In experiments on TiGe2 (Fddd), the volume is 15.97 Å³/atom (diffraction). With DFT (r2SCAN), we obtain for C54 titanium digermanide a cell volume per atom of 16 Å^3/atom.

Calculations on the lithium platinum germanide Li$_{3}$PtGe$_{3}$ [P-4m2, no. 115] with PBEsol with the coupling to phonons yield a Sommerfeld constant γ of 4.08 mJ/(mol K²).

With DFT (r2SCAN), we obtain for V$_{4}$Mn$_{3}$Al intermetallic [R3m, no. 160] a shear elastic modulus of 83 GPa and an E of 197 GPa.

In experiments on TiO2 (phase not stated), the ionisation energy is 7.3 eV. With DFT (r2SCAN), we obtain for titanium dioxide(103) [P4$_{2}$/nmc, no. 137] an ionization potential (IP) of 8.2 eV.